First-principles data

| Compound | Symmetry | Method | Result | experiment |
|---|---|---|---|---|
| GaInAuAgTe3Se | P1 | r²SCAN | rigidity modulus 14 GPa; E 37 GPa | - |
| Tm7S9 | R-3 | r²SCAN | heat of formation -2.3 eV per atom | - |
| RhNdTe | F-43m | r2SCAN+rVV10 | D_calc 8.61 g cm⁻³; energy relative to competing phases -24 meV per atom | - |
| Tc2NbN2 | R-3m | vdW-DF-cx | net spin moment 0.0 μB/atom | - |
| PtMnO4(1 0 0) surface | I4_1md | r²SCAN | surface energy per unit area 1.2 J/m² | - |
| coesite (SiO2) | C2/c | r²SCAN | maximum zone-center phonon frequency without the nonanalytic correction 1226 cm⁻¹; fraction of the full-spectrum IR intensity in the strongest line between 770 and 1250 cm⁻¹ 22 %; IR intensity of the strongest mode between 770 and 1250 cm⁻¹ 569 km/mol per formula unit; ΣI_IR/V (770–1250 cm⁻¹) 53.70 km/mol per Å³; wavenumber of the most intense infrared band in the 770–1250 cm⁻¹ region 1069 cm⁻¹ | SiO2 (P42/mnm): highest zone-centre phonon 966.2 cm⁻¹ (Raman) |
| YO | Fm-3m | r²SCAN | net spin moment 0.0 μB/atom | - |
| scheelite-type MoBaO4(1 0 1) surface | - | r²SCAN | surface energy per unit area 0.5 J/m² | - |
| Ag2CuAsSe2S2 | Pmn21 | r2SCAN+rVV10 | net spin moment 0.0 μB/atom | - |
| GeO2 | Pbca | r²SCAN | heat of formation -1.8 eV per atom | GeO2 (phase not stated): formation enthalpy -2.004 eV/atom (298 K) |
| GeSi2N2 | Cmc2_1 | r²SCAN | rigidity modulus 87 GPa; E 203 GPa | - |
| Cs4HgGa12Sb6P4 | R-3 | r²SCAN | net spin moment 0.0 μB/atom | - |